First-principles data

hybrid DFT (HSE06) gives Si6ICl2 (C2/m) a theoretical least direct gap of 2.26 eV. hybrid DFT (HSE06) gives ordered Cs0.5Rb0.5Br3 (No. 4) a theoretical least direct gap of 2.89 eV. hybrid DFT (HSE06) predicts that BiSiO2N (No. 99) has a theoretical least direct gap of 2.25 eV. Experimentally, LiAsSe2 (Cc) has an optical gap of 1.06 eV (at an unstated temperature). hybrid DFT (HSE06) gives β-LiAsSe2 a theoretical least direct gap of 1.51 eV and a density of 4.39 g/cm³. hybrid DFT (HSE06) predicts that TlAs4O6Br (P6/mmm) has a theoretical least direct gap of 4.55 eV. In the lab, CuInTe2 (I-42d) shows a band gap of 1.0 eV and a density of 6.1 g/cm³ (chalcopyrite). hybrid DFT (HSE06) predicts that CuInTe2 (I-42d) has a theoretical least direct gap of 1.04 eV, a density of 5.89 g/cm³ and an energy above competing phases of -78 meV/atom. hybrid DFT (HSE06) predicts that InCl3 (No. 194) has a theoretical least direct gap of 4.18 eV. DFT (r2SCAN) gives SrVO2N (No. 99) a theoretical least direct gap of 1.77 eV.